Computed values

| Crystal | System | Functional | Calculated lowest direct bandgap [eV] | observed |
|---|---|---|---|---|
| rhombohedral bismuth triiodide | ultrathin sheet, 2 layers | PBE0@PBE | 3.861 | bulk BiI3 (R-3): smallest direct gap = 1.96 eV (single crystal, spectroscopic ellipsometry) |